First-principles data

rev-vdW-DF2 run on tetragonal WB(110) slab, 5.5-Å-thick slab finished: theoretical band gap Eg = 0.00 eV [measured: bulk WB (I41/amd): band gap = 0 eV (a metal, no gap)]
DFT (PBE) run on 3C-SiC(110) slab, slab thickness 10.8 Å, H-passivated finished: ionization energy = 5.02 eV
AM05 run on Li3N-type Na3N(11-20) slab, 6.6-Å-thick slab (remark: doubtful) finished: workfunction = 2.14 eV
PET-OMat-S (machine-learned potential) run on B2NP(11-20) slab (space group P3m1, trigonal), 7.2-Å-thick slab finished: γ_surf = 0.02 J m-2
hybrid DFT (HSE06) run on Mg4ZnO5 (space group C2/m, monoclinic) finished: theoretical largest energy gap near the Fermi level = 5.357 eV, theoretical E_LUMO − E_HOMO = 5.357 eV
DFT (LDA) run on InGaAlN3 (space group P21) finished: unit cell dimension a = 5.611 Å, lattice constant b = 5.232 Å, unit-cell parameter c = 5.615 Å, theoretical density = 5.892 g/cm³, avg. NN distance rNN = 1.929 Å, β (conventional cell) = 119.9 deg
PBE+D3 run on AgGaBr4 (space group C2/m), sheet, 1 layer finished: direction-averaged hole mass mh (harmonic mean) = 0.917 m_e
DFT (PBEsol) run on Sr2PtAgAs2 (space group P-6m2), (11-20) surface, 8.7 Å film finished: electronic DOS in a window of about ±0.2 eV centered on the Fermi energy = 0.586 states/eV per atom
DFT (PBE) run on γ-MoC (space group P-6m2), (11-20) surface, 4.4 Å film finished: electronic DOS in a window of about ±0.2 eV centered on the Fermi energy = 0.672 states/eV per atom
PBE+D3(BJ) run on 2H-TaS2, ultrathin sheet, 3 ML finished: workfunction = 5.93 eV [measured: TaS2 (P63/mmc): work function = 5.6 eV]
DFT (r2SCAN) run on TlAlSSe(11-20) slab (space group R3m, rhombohedral), 7.3-Å-thick slab (remark: doubtful: it includes the strain energy of another functional's geometry) finished: γ_surf = 0.01 J m-2
MACE-MPA-0 (machine-learned potential) run on Sc3RuC4 (space group Immm, orthorhombic) finished: average volume per atom = 11.5 Å3/atom [measured: volume = 11.51 Å³/atom (293 K, diffraction)]
DFT (LDA) run on Ba4Nb2O9 (space group P63/m), K substituting for Ba (site 3 of 3), 1 in 8 (remark: doubtful: it includes the strain energy of another functional's geometry) finished: energy of substitution = 4.58 eV
DFT (PBEsol) run on TaV4, (110)-oriented film, thickness ≈ 8 Å, indexed as {321} in the underlying cubic cell, Ti substituted for the outermost V finished: workfunction = 3.78 eV
MACE-MPA-0 (machine-learned potential) run on β-FeB (space group Pnma), (001) surface, 6.0 Å film finished: γ_surf = 2.80 J m-2
DFT (PBE) run on PdPtSn8 (space group C222, orthorhombic) finished: average volume per atom = 24.7 Å3/atom
DFT (PBE) run on InCl, (001) film, about 9 Å thick, with Ag for the outermost In finished: theoretical band gap Eg = 2.22 eV
PET-MAD-S 1.6+D3(BJ) (machine-learned potential) run on WMoSe2Te2 (space group Imm2, orthorhombic) finished: bulk modulus B0 = 38 GPa
r2SCAN+rVV10 run on hexagonal MoSi2(0001) slab, 11.0-Å-thick slab (remark: doubtful: it includes the strain energy of another functional's geometry) finished: γ_surf = 2.41 J m-2
DFT (PBE) run on TiCu(11-20) slab (space group P-6m2, hexagonal), 5.4-Å-thick slab finished: avg. NN distance rNN = 2.492 Å, vertical distance between the film's topmost and bottommost nuclei = 4.162 Å, shortest interatomic distance d_min = 2.413 Å
r2SCAN+rVV10 run on KLaTi2O6(100) slab (space group I-42m, tetragonal), 5.5-Å-thick slab finished: ionization energy = 5.29 eV
PBE+D3(BJ) run on LiAuI4 (space group P21/c, monoclinic) finished: average volume per atom = 31.9 Å3/atom [measured: volume = 33.09 Å³/atom (diffraction)]
DFT (PBE) run on Zr2GaBi(010) slab (space group Amm2, orthorhombic), 7.8-Å-thick slab finished: workfunction = 3.90 eV
DFT (PBEsol) run on SnSi2Ge3 (space group P3m1) finished: bulk modulus B0 = 68 GPa
DFT (PBE) run on Mg8S7Se (space group P3m1), neutral Mg vacancy (site 4 of 8), 48-atom cell finished: mean radial displacement of the defect's first coordination shell (positive outward) = 0.090 Å, largest displacement magnitude among host-lattice atoms = 0.095 Å
DFT (r2SCAN) run on SrHfSb2 (space group R-3m, rhombohedral), neutral antimony vacancy, 28-atom supercell finished: mean radial displacement of the defect's first coordination shell (positive outward) = 0.123 Å, largest displacement magnitude among host-lattice atoms = 0.242 Å
PBE0@PBE run on SiO2(100) slab (space group P21, monoclinic), 13.1-Å-thick slab finished: ionization energy = 8.29 eV [measured: SiO2 (amorphous): ionisation energy = 9.4 eV]
PET-OMAD-S (machine-learned potential) run on MoO3 (space group P4/nmm) finished: highest phonon frequency at q = 0 for the cell used in the calculation = 978.3 cm-1
DFT (PBE) run on body-centered cubic Mo(111) slab, 8.1-Å-thick slab finished: workfunction = 4.01 eV [measured: work function = 4.3 eV (single crystal, (111) face, thermionic emission)]
PBE+D3 run on InGaSe2 (space group P63mc, hexagonal), ultrathin sheet, 3 ML (remark: doubtful) finished: ionization energy = 5.18 eV
DFT (LDA) run on EuCuAs (space group P63/mmc, hexagonal) (remark: doubtful) finished: electronic DOS in a window of about ±0.4 eV centered on the Fermi energy = 1.253 states/eV per atom, spin polarisation of the electronic states near the Fermi level = 76.13 %
AM05 run on MgZnSe2(10-10) slab (space group P63mc, hexagonal), 10.8-Å-thick slab finished: electron affinity (EA) = 3.93 eV